Within r²SCAN, Ag5F (P-3m1) is found to have a K0 of 101 GPa.

Within r2SCAN+rVV10, TiSnO2F4 (P-1) is found to have a ΔHf of -2.98 eV per atom.

Pd2IrSiTe2 (Pnma) was studied in r²SCAN, where its ρ_calc equals 9.83 g/cc, its ΔE vs. competing phases equals 116 meV per atom, its cohesive energy equals 4.49 eV per atom and its total density of states (TDOS) at EF equals 0.39 per eV per atom.

CaWN2 (P63/mmc) was studied in r²SCAN, where its ρ_calc equals 9.33 g/cc, its ΔE vs. competing phases equals -82 meV per atom and its cohesive energy equals 6.00 eV per atom.

AgZn3Pd(PO4)3 (C2/c) was studied in r2SCAN+rVV10, where its ρ_calc equals 5.24 g/cc, its ΔE vs. competing phases equals 4 meV per atom and its cohesive energy equals 4.79 eV per atom.

Cu6Ge (R-3) was studied in r²SCAN, where its net spin moment equals 0.00 μ_B/atom.

Within GGA-PBEsol, Ti16Ga7C8Cl (P-6m2) is found to have a shear modulus G of 114 GPa and an elastic modulus of 271 GPa.

Within the Bethe-Salpeter equation (on r2SCAN's bands, from HSE06's gap), orthorhombic SrHfO3 (Pnma) (gap: HSE06) is found to have an E_opt (lowest bright exciton, band gap from HSE06) of 5.40 eV.

Within r²SCAN, PrRhS3 (Pnma) is found to have a ρ_calc of 5.86 g/cc and a ΔE vs. competing phases of 10 meV per atom.

Within DD-r2SCANH with spin-orbit coupling, ordered CaHf0.5Ti0.5O3 (P21/m) is found to have a calculated energy gap of 5.19 eV.

Lu7HfV8O24 (Pm) was studied in r²SCAN (remark: the magnetic order is undecided), where its maximum local moment m_max equals 1.63 Bohr magnetons, its magnetization equals 0.01 T, its absolute value of the spin polarization at EF equals 21 % and its energy change from FM to the most stable non-FM ordering equals -6 meV per magnetic atom.

Within r²SCAN, CaYHf8C3N7 (R3m) is found to have a V/N of 12.4 A^3/atom.

The (110) surface of Ag12Cu4TeBr15 (I-43m) was studied in r²SCAN (remark: perhaps lowered by a distortion), where its E_surf equals 0.08 J/m^2.

HfGe2MoTe3O2F16 (C2) was studied in HSE, where its calculated smallest direct gap equals 2.79 eV.

Within r²SCAN, rutile CrO2 is found to have a V/N of 9.4 A^3/atom. When it is measured, the volume is 9.50 Å³/atom (diffraction).

Within r²SCAN, the (001) surface of BaIrAs2 (P21/m) is found to have an E_surf of 0.80 J/m^2.

Within r2SCAN+rVV10, MgWN2 (R-3m) is found to have a ρ_calc of 10.02 g/cc, a cohesive energy of 5.78 eV per atom and a total density of states (TDOS) at EF of 0.305 per eV per atom.

RuIrF6 (R-3) was studied in HSE, where its calculated smallest direct gap equals 2.50 eV and its calculated fundamental gap including spin–orbit effects equals 2.39 eV.

Within r²SCAN, ZnSc2Ga2O7 (P3m1) is found to have a ΔHf of -2.74 eV per atom.

NaTa4Bi (P4/nmm) was studied in r²SCAN, where its ρ_calc equals 12.12 g/cc, its cohesive energy equals 5.89 eV per atom and its total density of states (TDOS) at EF equals 0.69 per eV per atom.

Within r2SCAN+rVV10, the (010) Pr4O3I4 surface (Pmm2) is found to have an E_surf of 0.89 J/m^2.

Within r2SCAN+U+rVV10, the (10-2) MoO3 surface (P21/c) is found to have an E_surf of 0.51 J/m^2.

Within r²SCAN, the (100) surface of MgIr2O6 (P42/mnm) is found to have an E_surf of 1.76 J/m^2.

Within r2SCAN+D3, Hf4Te5 (P63/mmc) (remark: the magnetic order is undecided) is found to have a net spin moment of 0.13 μ_B/atom.